Calculated properties

Q: What does r2SCAN give for V2MoO8 [No. 12]?
A: The volume per atom is 12.5 A^3/atom.
Measurements on V2MoO8 (Cmm2) find a volume of 13.18 Å³/atom (diffraction).

Task: estimate the PBE result for Na3AuP2 [No. 15] (spin polarization neglected).
Answer: volume per atom 23.6 A^3/atom

Q: What does r2SCAN+rVV10 give for ordered ZnSe0.25S0.75 [No. 215]?
A: The volume per atom is 20.1 A^3/atom.

Task: estimate the HSE06 result for Ba3MnPdO5 [No. 15].
Answer: volume per atom 16.9 A^3/atom

Task: estimate the HSE06 result for Mo2O3 [R-3c].
Answer: volume per atom 10.2 A^3/atom

Q: What does PBE give for AgHgF7 [Imma]?
A: The volume per atom is 19.4 A^3/atom.

Q: What does r2SCAN+rVV10 give for PbSn2BrF5 [No. 99]?
A: The volume per atom is 17.3 A^3/atom.

Q: What does r2SCAN give for CsNaCdO2 [No. 62]?
A: The volume per atom is 18.4 A^3/atom.

Q: What does r2SCAN give for SrLaTi2O6 [No. 121]?
A: The volume per atom is 12.0 A^3/atom.

Q: What does r2SCAN give for Mg2Hf5O12 [P-1]?
A: The volume per atom is 11.5 A^3/atom.

Task: estimate the r2SCAN+rVV10 result for Cs2AlIO6 [No. 225].
Answer: volume per atom 13.2 A^3/atom

Task: estimate the PBE result for CoSi3P3 [No. 8].
Answer: volume per atom 15.7 A^3/atom

Q: What does r2SCAN give for SmZnGa3 [No. 119]?
A: The volume per atom is 18.8 A^3/atom.

Q: What does r2SCAN+U+rVV10 give for Sr2CoO3Cl [No. 11]?
A: The volume per atom is 15.4 A^3/atom.
Measurements on Sr2CoO3Cl (P4/nmm) find a volume of 15.22 Å³/atom (diffraction).

Q: What does PBE give for double perovskite Sr2GaTaO6 [No. 225]?
A: The volume per atom is 12.7 A^3/atom.
In the lab, Sr2GaTaO6 (I4/m) shows a volume of 12.27 Å³/atom (298 K, diffraction).

Q: What does r2SCAN give for Pr6Fe13In [No. 140]?
A: The volume per atom is 19.9 A^3/atom.